Crystal  Space group  System  Functional  Remark  Result  observed
rock salt AlN with Be on 6.25% of the cation sites and compensating vacancies on 2.08% of the N sites  -  stress-free, one quasi-random Al45Be3N47 cell  r²SCAN+rVV10  not checked against measurements  a-axis lattice parameter 4.029 Å  -
polar o-ZrO2 with 6.25% of the cations replaced by Ga and 1.56% of the O sites left vacant as compensation  -  (001) thin film under +3% biaxial strain, one quasirandom Zr30Ga2O63 supercell  LDA  not checked against measurements  a-axis lattice parameter 5.353 Å; unit-cell edge b 5.157 Å; unit-cell parameter c 4.936 Å  -
SrAu2Sn2  P4/nmm  -  r²SCAN  -  a-axis length 4.717 Å; c-axis length 11.311 Å  -
RP Sr5Ti4O13  -  (001) film at -3% biaxial strain, space group Ccce, the ideal Ruddlesden-Popper cell's axes a ≤ b  PBEsol  not checked against measurements  cell length a 3.769 Å; cell parameter along the b axis 3.769 Å; c-axis length 36.770 Å; formula-unit volume 261.20 Å³; average bond angle at the anions bridging octahedra 167.7 °  -
Mg and Hf co-doped wurtzite Al0.75Sc0.25N (8.33% and 8.33% of cation sites, respectively)  -  relaxed lattice parameters and positions (zero stress), one Al28Sc12Hf4Mg4N48 SQS, no configurational averaging  PBEsol  not checked against measurements  a-axis lattice parameter 3.307 Å; unit-cell parameter c 4.961 Å  -
layered hexagonal (held flat) AlN with Sc on 41.7% of the cation sites, with the dopants confined to every second basal plane  -  stress-free, Al28Sc20N48 cell  r²SCAN+rVV10  -  a-axis lattice parameter 3.480 Å; unit-cell parameter c 4.308 Å  -
AlN constrained to the flat-layered hexagonal structure with In (16.7% of total cations) segregated to every second cation layer along [0001]  -  Al40In8N48 cell at its equilibrium lattice parameters  r²SCAN+rVV10  not checked against measurements  a-axis lattice parameter 3.363 Å; unit-cell parameter c 4.324 Å  -
RP Sr2HfO4  -  epitaxial (001) film at 0% misfit strain, P42/ncm symmetry, axes referred to the undistorted Ruddlesden-Popper cell, a ≤ b  r²SCAN+rVV10  not checked against measurements  cell length a 4.103 Å; cell parameter along the b axis 4.103 Å; c-axis length 12.545 Å; formula-unit volume 105.59 Å³; average bond angle at the anions bridging octahedra 170.9 °  -
polar orthorhombic (Pca21) Hf0.5Zr0.5O2 with Sr on 3.12% of the cation sites and compensating vacancies on 1.56% of the O sites  -  (111) film at +1% biaxial strain, one quasi-random Zr16Hf15SrO63 cell  PBEsol  not checked against measurements  a-axis lattice parameter 5.273 Å; unit-cell edge b 5.063 Å; unit-cell parameter c 5.095 Å  -
layered hexagonal (held flat) AlN with Mg on 16.7% of the cation sites and V on 8.33% of the cation sites  -  stress-free, one quasi-random Al36Mg8V4N48 cell  PBEsol  not checked against measurements  a-axis lattice parameter 3.349 Å; unit-cell parameter c 4.160 Å  -
wurtzite ZnO doped with 16.7% Ca on the cation sites  -  relaxed lattice parameters and positions (zero stress), one Zn40Ca8O48 SQS, no configurational averaging  HSE06  not checked against measurements  a-axis lattice parameter 3.337 Å; unit-cell parameter c 5.261 Å  -
polar o-Hf0.5Zr0.5O2 with 6.25% of the cations replaced by La and 1.56% of the O sites left vacant as compensation  -  (001) thin film under -1% biaxial strain, one quasirandom Hf15Zr15La2O63 supercell  LDA  not checked against measurements  a-axis lattice parameter 5.173 Å; unit-cell edge b 4.972 Å; unit-cell parameter c 5.096 Å  -
wurtzite Al0.83Sc0.17N with In on 16.7% of the cation sites  -  stress-free, one quasi-random Al32Sc8In8N48 cell  LDA  not checked against measurements  a-axis lattice parameter 3.222 Å; unit-cell parameter c 5.104 Å  -
B and Lu co-doped wurtzite AlN (16.7% and 16.7% of cation sites, respectively)  -  relaxed lattice parameters and positions (zero stress), one Al32B8Lu8N48 SQS, no configurational averaging  r²SCAN  not checked against measurements  a-axis lattice parameter 3.162 Å; unit-cell parameter c 4.930 Å  -
rock-salt AlN doped with 16.7 at.% Ga (cation basis)  -  relaxed lattice parameters and positions (zero stress), one Al40Ga8N48 SQS, no configurational averaging  r²SCAN  -  a-axis lattice parameter 4.071 Å  -
Be and Ge co-doped wurtzite AlN (12.5% and 12.5% of cation sites, respectively)  -  relaxed lattice parameters and positions (zero stress), one Al36Be6Ge6N48 SQS, no configurational averaging  HSE06  not checked against measurements  a-axis lattice parameter 3.077 Å; unit-cell parameter c 4.937 Å  -
Hf0.5Zr0.5O2:(Nb,N) in the polar Pca2₁ phase, 6.25% cation-site Nb and 3.12% anion-site N  -  relaxed lattice parameters and positions (zero stress), one Hf15Zr15Nb2O62N2 SQS, no configurational averaging  r²SCAN  not checked against measurements  a-axis lattice parameter 5.268 Å; unit-cell edge b 5.041 Å; unit-cell parameter c 5.077 Å  -
polar orthorhombic (Pca21) ZrO2 with Ti on 12.5% of the cation sites  -  (001) film at +2% biaxial strain, one quasi-random Zr28Ti4O64 cell  LDA  not checked against measurements  a-axis lattice parameter 5.289 Å; unit-cell edge b 5.071 Å; unit-cell parameter c 4.952 Å  -
layered hexagonal (held flat) AlN with Y on 50% of the cation sites  -  stress-free, one quasi-random Al24Y24N48 cell  PBEsol  not checked against measurements  a-axis lattice parameter 3.641 Å; unit-cell parameter c 4.655 Å  -
scandium-doped AlN, hexagonal BN-like polymorph with planarity enforced, 50% cation-site doping  -  ε_xx = ε_yy = -1% referred to the wurtzite phase's (0001) plane, one SQS realization, Al24Sc24N48  r²SCAN  not checked against measurements  a-axis lattice parameter 3.343 Å; unit-cell parameter c 4.525 Å  -
wurtzite GaN doped with 6.25% B on the cation sites  -  relaxed lattice parameters and positions (zero stress), one Ga45B3N48 SQS, no configurational averaging  r²SCAN  not checked against measurements  a-axis lattice parameter 3.144 Å; unit-cell parameter c 5.124 Å  -
CaNiIn4  Cmcm  lattice constants a < c < b  r²SCAN  -  a-axis length 4.407 Å; unit-cell edge length b 16.646 Å; c-axis length 7.325 Å  a = 4.401, b = 16.549, c = 7.294 Å (diffraction, on the paper's own axes)
wurtzite GaN doped with 25% Fe on the cation sites  -  relaxed lattice parameters and positions (zero stress), one Ga36Fe12N48 SQS, no configurational averaging  PBEsol  not checked against measurements; the atoms moved further after the cell was relaxed, which leaves some stress; an electronic state is unsure  a-axis lattice parameter 3.178 Å; unit-cell parameter c 5.183 Å  -
AlN  P63mc  wurtzite structure, under a constant hydrostatic tension of 2 GPa  r²SCAN  -  a-axis length 3.114 Å; c-axis length 4.993 Å  -
o-HfO2 (Pca2₁, polar) with 3.12% of O sites vacant and uncompensated  -  (001) thin film biaxially strained by +2%, Hf32O62 simulation cell  r²SCAN+rVV10  not checked against measurements  a-axis lattice parameter 5.335 Å; unit-cell edge b 5.115 Å; unit-cell parameter c 4.965 Å  -
scandium-doped GaN, hexagonal BN-like polymorph with planarity enforced, 29.2% cation-site doping  -  relaxed lattice parameters and positions (zero stress), one Ga34Sc14N48 SQS, no configurational averaging  r²SCAN+rVV10  -  a-axis lattice parameter 3.433 Å; unit-cell parameter c 4.552 Å  -
Hf0.5Zr0.5O2:(La,F) in the polar Pca2₁ phase, 6.25% cation-site La and 3.12% anion-site F  -  relaxed lattice parameters and positions (zero stress), one Hf15Zr15La2O62F2 SQS, no configurational averaging  PBEsol  not checked against measurements  a-axis lattice parameter 5.279 Å; unit-cell edge b 5.078 Å; unit-cell parameter c 5.103 Å  -
Zn and Si co-doped wurtzite Al0.67Sc0.33N (4.17% and 4.17% of cation sites, respectively)  -  relaxed lattice parameters and positions (zero stress), one Al28Sc16Si2Zn2N48 SQS, no configurational averaging  HSE06  not checked against measurements  a-axis lattice parameter 3.259 Å; unit-cell parameter c 5.015 Å  -
Na2HgPb  Cmcm  unit cell chosen so that a > b > c  r²SCAN  -  a-axis length 9.645 Å; unit-cell edge length b 7.896 Å; c-axis length 6.055 Å  -
zb-AlN:In with In on 8.33% of cation sites  -  relaxed lattice parameters and positions (zero stress), one Al44In4N48 SQS, no configurational averaging  r²SCAN+rVV10  not checked against measurements  a-axis lattice parameter 4.415 Å  -
tetragonal WSi2  -  -  r²SCAN  -  a-axis length 3.212 Å; c-axis length 7.804 Å  a = 3.212, c = 7.835 Å (MoSi2 type)
coherent, periodic (111) multilayer of perovskite-phase SrTiO3 and CaZrO3  -  3 and 1 cation planes in turn, stress-free, space group R3, pseudocubic axes a ≤ b ≤ c  LDA  not checked against measurements  cell length a 3.896 Å; cell parameter along the b axis 3.896 Å; c-axis length 3.896 Å; formula-unit volume 59.12 Å³; average bond angle at the anions bridging octahedra 161.6 °; largest deviation of α, β or γ from 90° 0.2 °  -